Computed values

Crystal & Space group & System & Theory & Volume [Å³/atom] & observed \\
\hline
CoO & F-43m & spins parallel & DFT-PBEsol & 10.3 & CoO (Fm-3m): volume = 9.68 Å³/atom (diffraction) \\
orthorhombic Ti$_6$W$_5$Ru & Immm & - & DFT-PBEsol & 15.3 & - \\
Ba2InTe4 & P21/m & - & PET-OMAD-S (machine-learned potential) & 36.7 & - \\
trigonal Ga$_3$Al$_3$P$_4$As$_2$ & P3m1 & - & DFT-PBEsol & 21.1 & - \\